{"formula": "Mg2LaNbO6", "sg": "C2/m", "xc": "MACE-MPA-0 (machine-learned potential)", "remark": "without LO-TO splitting", "highest optical phonon frequency at Γ [cm⁻¹]": 743}
{"formula": "CoNiSi4", "sg": "P4/mmm", "case": "at 3 GPa", "xc": "GGA-PBEsol", "remark": "without LO-TO splitting", "highest optical phonon frequency at Γ [cm⁻¹]": 444}
{"formula": "GaAlN2", "sg": "P3m1", "case": "+1% biaxial strain in the (0001) plane", "xc": "PET-OMat-S (machine-learned potential)", "remark": "without LO-TO splitting", "highest optical phonon frequency at Γ [cm⁻¹]": 677}
{"formula": "LiAgClBr", "sg": "P4/mmm", "case": "biaxially strained by -2.4% in the (100) plane", "xc": "MACE-MPA-0 (machine-learned potential)", "remark": "without LO-TO splitting", "highest optical phonon frequency at Γ [cm⁻¹]": 162}
{"formula": "α-cristobalite SiO2", "sg": "P41212", "xc": "r²SCAN", "remark": "without LO-TO splitting", "highest optical phonon frequency at Γ [cm⁻¹]": 1199, "measured": "highest zone-centre phonon = 1196 cm⁻¹ (powder, infrared spectroscopy)"}
{"formula": "CsRb3H2Br2", "sg": "I4/mmm", "xc": "LDA", "remark": "without LO-TO splitting", "highest optical phonon frequency at Γ [cm⁻¹]": 427}
{"formula": "CaTiO3", "sg": "Pm-3m", "case": "on the lattice of PbTiO3", "xc": "LDA", "remark": "without LO-TO splitting", "highest optical phonon frequency at Γ [cm⁻¹]": 538}
{"formula": "In3GaN4", "sg": "Pm", "case": "sheared by +2.4% between the [010] and [100] axes", "xc": "GGA-PBEsol", "remark": "without LO-TO splitting", "highest optical phonon frequency at Γ [cm⁻¹]": 610}
{"formula": "Ga2TeSe", "case": "nanosheet", "xc": "r²SCAN", "remark": "without LO-TO splitting", "highest optical phonon frequency at Γ [cm⁻¹]": 299}
{"formula": "NiAs-type nickel bismuthide", "case": "uniaxial strain ∥ [0001]: -1%", "xc": "LDA", "remark": "without LO-TO splitting", "highest optical phonon frequency at Γ [cm⁻¹]": 237}
{"formula": "GeS2", "sg": "P42/nmc", "case": "-4.5% biaxial strain in the (001) plane, other dimensions held", "xc": "PBE+D3(BJ)", "remark": "without LO-TO splitting", "highest optical phonon frequency at Γ [cm⁻¹]": 482}
{"formula": "HgZn3S2Te2", "sg": "P3m1", "xc": "Stillinger-Weber (force field)", "remark": "without LO-TO splitting", "highest optical phonon frequency at Γ [cm⁻¹]": 409}